{"compound": "(10-14) TaNb2Mo3 surface", "space_group": "No. 164", "method": "r2SCAN meta-GGA", "surface formation energy [J/m^2]": 3.07}
{"compound": "SnGe2N2", "space_group": "No. 36", "method": "r2SCAN meta-GGA", "magnetic moment [μ_B/atom]": 0.00}
{"compound": "MnO2 (manganese dioxide)", "space_group": "No. 60", "method": "HSE06 hybrid DFT", "E_form [eV atom⁻¹]": -1.60, "expt.": "MnO2 (phase not stated): formation enthalpy -520 kJ/mol (298 K)"}
{"compound": "BF3 (boron trifluoride)", "space_group": "No. 176", "method": "HSE06+D3", "magnetic moment [μ_B/atom]": 0.00}
{"compound": "NaCl-type tin selenide", "method": "r2SCAN+rVV10", "B0 [GPa]": 56, "expt.": "SnSe (alpha-SnSe, GeS type, orthorhombic Pnma): bulk modulus 31.1 GPa (synchrotron powder XRD in DAC)"}
{"compound": "Ge31Si", "space_group": "No. 115", "method": "r2SCAN meta-GGA", "E_form [eV atom⁻¹]": 0.00}
{"compound": "(310) MnFe surface", "space_group": "No. 221", "method": "r2SCAN meta-GGA", "work function φ [eV]": 3.86}
{"compound": "LiZr2RhIrCuSn2", "space_group": "No. 115", "method": "r2SCAN+rVV10", "mass per unit volume [g/cc]": 9.80, "E_coh per atom [eV atom⁻¹]": 5.46}
{"compound": "TbAl2C2", "space_group": "No. 164", "method": "r2SCAN meta-GGA", "B0 [GPa]": 160}
{"compound": "Ag3TaTe4", "space_group": "No. 215", "system": "temperature: 300, bands: hse06, carriers: holes, doping: 19", "method": "AMSET without the carriers' screening of phonons (r2SCAN's bands fitted to HSE06's, with spin-orbit coupling)", "AMSET-calculated hole mobility μh at 300 K [cm2/V·s]": 170, "AMSET-calculated p-type mobility at 300 K along the axis with the second-highest mobility [cm2/V·s]": 170, "fraction of hole scattering due to polar phonons in the pure crystal at 300 K [%]": 90, "1/τ_POP (holes, pure crystal, 300 K) [per ps]": 17.8, "μp from AMSET at 300 K and 10¹⁹ holes/cm³ [cm2/V·s]": 92, "AMSET electrical conductivity at 300 K for a hole concentration of 10¹⁹ cm⁻³ [S/cm]": 147}
{"compound": "LaNiSbO6", "space_group": "No. 149", "method": "DD-r2SCANH with spin-orbit coupling", "energy by which the lowest direct gap exceeds the band gap with the DD-r2SCANH functional [eV]": 0.02}
{"compound": "Y2ZrN3", "space_group": "P-3m1", "method": "r2SCAN, from the optical spectrum", "Drude plasma frequency [eV]": 4.70}
{"compound": "(101) Mg3TiVN5 surface", "space_group": "No. 4", "method": "r2SCAN meta-GGA", "ionisation energy [eV]": 4.26}
{"compound": "Sm7Mo7O30", "space_group": "No. 148", "method": "r2SCAN+U", "V/N [Å³ per atom]": 12.4}
{"compound": "Ag6Zn2Si", "space_group": "No. 189", "method": "r2SCAN meta-GGA", "V/N [Å³ per atom]": 16.1}
{"compound": "PdGeTe", "space_group": "No. 198", "method": "r2SCAN+rVV10", "magnetic moment [μ_B/atom]": 0.00}